{"formula": "ZnSiN2", "sg": "P-6m2", "xc": "PET-OMat-S (machine-learned potential)", "remark": "doubtful: it includes the strain energy of another functional's geometry", "formation enthalpy [eV per atom]": 0.39}
{"formula": "CsSb", "sg": "F-43m", "xc": "revTPSS", "remark": "doubtful: it includes the strain energy of another functional's geometry", "ΔE (vs. P212121 phase) [meV/atom]": 1228}
{"formula": "CuPt-ordered InGaSb2", "sg": "R3m", "case": "-1.2% biaxial strain in the (0001) plane", "xc": "PET-OMat-S (machine-learned potential)", "V/N [Å³ per atom]": 32.7}
{"formula": "LuAlTiO5", "sg": "Amm2", "case": "at p = 6 GPa", "xc": "DFT (r2SCAN)", "unit-cell edge length a [angstrom]": 9.937, "unit-cell parameter b [angstrom]": 3.770, "c [angstrom]": 10.06, "theoretical density [g/cm³]": 5.810, "mean nearest-neighbor separation [angstrom]": 1.909, "average of the 6 shortest interatomic distances from the Ti site [angstrom]": 1.994}
{"formula": "GaAl4PAs4", "sg": "R3m", "xc": "DFT (PBE)", "remark": "without LO-TO splitting", "ω_max(Γ) [cm-1]": 424}
{"formula": "ZnSnO3", "sg": "C2/m", "lab value": "ZnSnO3 (R-3): optical gap = 3.7 eV (at an unstated temperature, by optical absorption)", "xc": "HSE06@PBE", "calculated E_g (direct) [eV]": 2.368}
{"formula": "HfZrMn2Si2", "sg": "P-62m", "xc": "SevenNet-l3i5 (machine-learned potential)", "formation enthalpy [eV per atom]": -0.73}
{"formula": "MgCd2S3", "sg": "P63mc", "case": "biaxially strained by +2% in the (10-10) plane", "xc": "HSE06@PBE", "calculated E_g (direct) [eV]": 2.324}
{"formula": "zinc-blende GaAs", "sg": "F-43m", "case": "uniaxial strain ε = +0.8% along [110]", "lab value": "unstrained GaAs (F-43m): highest zone-centre phonon = 269 cm⁻¹ (far-infrared ellipsometry)", "xc": "DFT (PBE)", "remark": "without LO-TO splitting", "ω_max(Γ) [cm-1]": 250}
{"formula": "SbInSe2Te", "sg": "R3m", "xc": "SevenNet-l3i5+D3(BJ) (machine-learned potential)", "V/N [Å³ per atom]": 26.7}
{"formula": "Sc2O3", "sg": "P-3m1", "lab value": "Sc2O3 (Ia-3): band gap = 6.0 eV (approximate)", "xc": "DFT (PBE)", "calculated band gap [eV]": 3.52}
{"formula": "PdTeSe", "sg": "C2/m", "case": "uniaxial strain ∥ [010]: +1.5%, transverse dimensions constant", "xc": "DFT (PBE)", "near-Fermi-level density of states (DOS, window half-width ≈ 0.2 eV) [states/eV per atom]": 0.458, "total energy per atom referenced to zero strain [meV/atom]": 1.705, "tension-positive uniaxial stress [GPa]": 1.626}
{"formula": "Rb3CoF6", "sg": "I4/mmm", "xc": "DFT (PBEsol)", "maximum local spin moment [μB]": 3.087}
{"formula": "KLaZr2O6", "sg": "Fm-3m", "xc": "AM05", "remark": "doubtful", "hole effective mass (harmonic mean over directions) [m_e]": 1.384}
{"formula": "PtNiSi2", "sg": "Pmn21", "case": "uniaxial strain ε = +1% along [100]", "xc": "DFT (PBEsol)", "near-Fermi-level density of states (DOS, window half-width ≈ 0.2 eV) [states/eV per atom]": 0.274, "total energy per atom referenced to zero strain [meV/atom]": 0.503, "tension-positive uniaxial stress [GPa]": 1.252}
{"formula": "NbVCo3Cu3", "sg": "P-4m2", "xc": "SevenNet-l3i5 (machine-learned potential)", "V/N [Å³ per atom]": 12.0}
{"formula": "rhombohedral BaTiO3", "case": "biaxially strained by +1.2% in the (0001) plane", "xc": "GLLB-SC", "hole effective mass (harmonic mean over directions) [m_e]": 1.617}
{"formula": "Cu3In5Sn3Sb", "sg": "Amm2", "xc": "DFT-LDA", "formation enthalpy [eV per atom]": 0.08}
{"formula": "defect chalcopyrite HgAl2Se4", "lab value": "a = 5.708, c = 10.74 Å (defect chalcopyrite, 298 K); HgAl2Se4 (spinel, Fd-3m): density = 6.06 g/cm³ (metastable high-pressure phase, X-ray density)", "xc": "DFT (PBEsol)", "unit-cell edge length a [angstrom]": 5.736, "c [angstrom]": 10.78, "theoretical density [g/cm³]": 5.340, "mean nearest-neighbor separation [angstrom]": 2.444, "shortest bond length from Se to its first coordination sphere [angstrom]": 2.407, "distance from selenium to the furthest atom in its first coordination sphere [angstrom]": 2.658}
{"formula": "MoWS4", "sg": "C2/m", "case": "biaxially strained by +0.5% in the (100) plane", "xc": "PBE+D3(BJ)", "unit-cell edge length a [angstrom]": 24.77, "unit-cell parameter b [angstrom]": 3.167, "c [angstrom]": 5.487, "theoretical density [g/cm³]": 6.456, "mean nearest-neighbor separation [angstrom]": 2.405, "shortest bond length from S to its first coordination sphere [angstrom]": 2.402}
{"formula": "HoOs2Ge2", "sg": "I4/mmm", "xc": "DFT (PBEsol)", "magnetic moment [μ_B/atom]": 0.73}
{"formula": "Pb2TiSnO6", "sg": "P4mm", "xc": "DFT (PBEsol)", "unit-cell edge length a [angstrom]": 3.993, "c [angstrom]": 8.174, "theoretical density [g/cm³]": 8.627, "mean nearest-neighbor separation [angstrom]": 2.080, "shortest bond length from Pb to its first coordination sphere [angstrom]": 2.537, "distance from lead to the furthest atom in its first coordination sphere [angstrom]": 3.043}
{"formula": "PbSi3C4", "sg": "Pmm2", "xc": "PET-MAD-S 1.6 (machine-learned potential)", "V/N [Å³ per atom]": 12.1}
{"formula": "Mo3CrN4", "sg": "P-3m1", "case": "ordering with P3m1 symmetry, 12% of pairs unlike", "xc": "DFT (PBE)", "near-Fermi-level density of states (DOS, window half-width ≈ 0.4 eV) [states/eV per atom]": 0.576}
{"formula": "Cd4SSe3", "sg": "P3m1", "xc": "DFT (r2SCAN)", "calculated band gap [eV]": 1.12}
{"formula": "ScAlN2", "sg": "C2/m", "case": "biaxially strained by +0.8% in the (010) plane", "xc": "DFT (PBE)", "distance from nitrogen to the furthest atom in its first coordination sphere [angstrom]": 2.300, "out-of-plane strain ε_⊥ for the (010) orientation [%]": -0.304}
{"formula": "Ga5AlN6", "sg": "Cm", "case": "at p = 7.5 GPa", "xc": "BLYP+D3(BJ)", "V/N [Å³ per atom]": 11.1}
{"formula": "zinc-blende InP", "sg": "F-43m", "case": "under biaxial strain of +2% in the (001) plane, other dimensions fixed", "lab value": "InP (F-43m): band gap = 1.3 eV (p-type)", "xc": "PBE0@PBE", "calculated band gap [eV]": 1.69}
{"formula": "CsCl-type AlIr", "xc": "optB88-vdW", "remark": "doubtful: the average over energy may be far from the value at the Fermi level itself, and can even change the other way", "near-Fermi-level density of states (DOS, window half-width ≈ 0.2 eV) [states/eV per atom]": 0.379}
{"formula": "hcp Y", "sg": "P63/mmc", "lab value": "volume = 33.18 Å³/atom (diffraction)", "xc": "PET-MAD-S 1.6 (machine-learned potential)", "V/N [Å³ per atom]": 33.6}
{"formula": "In4Se3S", "sg": "P3m1", "xc": "r2SCAN+D4", "hole effective mass (harmonic mean over directions) [m_e]": 0.214}
{"formula": "Sc2InN3", "sg": "I4/mmm", "case": "uniaxial strain ∥ [001]: -2.25%, transverse dimensions constant", "xc": "DFT (PBE)", "calculated E_g (direct) [eV]": 0.563}